First-principles data

B2NP (Pmc21), +1.2% biaxial strain in the (001) plane | LDA | calculated E_gap: 0.84 eV
RuAu3 (Cmmm) | vdW-DF2 | calculated E_gap: 0.00 eV
ScIn3O6 (scandium indium oxide) (Pmn2_1) | HSE06 (remark: doubtful) | mh* (harmonic average over directions): 2.048 m_e
CaPbCl2I2 (P-1) | rVV10 | min. optical phonon freq. at Γ (imag. as negative): 25.44 cm^-1
NaSrIrH6 (sodium strontium iridium hydride) (P3m1) | TM | calculated smallest valence-to-conduction band gap at the same k-point: 2.594 eV
PtNiAl2 (I-4m2) | PBEsol | cell volume per atom: 13.1 Å³ per atom
W2GaC (tungsten gallium carbide) (R3m), -1.2% (0001) biaxial strain | rMS-RPBEl | cell volume per atom: 13.0 Å³ per atom
AlBN2 (Pmc2_1), -2.4% (100) biaxial strain | HSE06+BSE | real part of the complex refractive index at 589 nm with excitonic effects: 2.259
Nb2CrRu (Fm-3m) | PET-OMAD-S (machine-learned potential) (remark: without LO-TO splitting) | ω_max(Γ): 246 cm^-1
LuScTe2BrCl (Pmm2), +3% (001) biaxial strain | r2SCAN+rVV10 | calculated smallest valence-to-conduction band gap at the same k-point: 1.413 eV
Ti3ZnAl2 (Cmmm) | HSE12s | density of electronic states g(E) within roughly 0.2 eV on either side of the Fermi level: 0.631 states/eV per atom
Ti-Rh compound Ti3Rh5 (P4/mmm) | PBEsol | cell volume per atom: 14.4 Å³ per atom; vs lab value: Ti3Rh5 (Pbam): volume 14.24 Å³/atom (diffraction)
Co-Ni-Al compound Co2NiAl (P4/mmm), uniaxial strain ε = -3% along [110] | PBEsol (remark: without LO-TO splitting) | ω_max(Γ): 395 cm^-1
Y2CoNiIn4 (Amm2) | SCAN (remark: doubtful: it includes the strain energy of another functional's geometry) | ΔHf: -0.50 eV atom⁻¹
ScGaN2 (scandium gallium nitride) (C2/m) | PBEsol | calculated smallest valence-to-conduction band gap at the same k-point: 1.405 eV
La8SeO3 (Cm) | PBEsol | calculated E_gap: 0.00 eV